Simulation summary

Mg2Co3Si (space group P63/mmc), (10-12) surface; r²SCAN; work function 3.74 eV
Au2Ni4Si7 (113) (space group C2/m), no spin; r²SCAN; work function 4.90 eV
strontium (Sr) (space group Fm-3m), (110)-oriented surface; r²SCAN; work function 2.63 eV; vs observed: Sr (Fm-3m): work function = 2.59 eV (experimental value quoted from Michaelson's 1977 compilation)
TlGd2 (10-10) (space group P63/mmc); r²SCAN; work function 3.11 eV
ScCu4Sn (space group F-43m), (110) surface; r²SCAN; work function 4.24 eV
HfZrNiP (space group P21/m), (012) surface, no spin; r²SCAN; work function 3.73 eV
Ag3Pd4 (10-14) (space group R-3m); r²SCAN; work function 4.79 eV
titanium diantimonide (TiSb2) (space group I4/mcm), (101)-oriented surface; r2SCAN+rVV10; work function 4.37 eV
FeB-type zirconium monogermanide (001); r²SCAN; work function 3.77 eV
In4As3S (space group I-42m), (103) surface; r2SCAN+rVV10; work function 4.10 eV
SrMg4Ag (space group Cmcm), (010) surface; r²SCAN; work function 3.45 eV
Fe3Sr8N8 (110) (space group C2/m); r²SCAN; work function 2.21 eV